Li6Ca2CdO6 (space group R-3) / DFT-r2SCAN / mean atomic volume: 10.3 Å^3/atom
LaAcO2Te (space group Cmcm) / DFT-HSE06 / mean atomic volume: 23.4 Å^3/atom
LiLaSiS4 (space group I-4, #82) / r2SCAN+rVV10 / mean atomic volume: 21.6 Å^3/atom
KCuF3 (space group P4/mbm, #127) / DFT-r2SCAN / mean atomic volume: 13.3 Å^3/atom [experiment: KCuF3 (I4/mcm): volume 13.49 Å³/atom (diffraction)]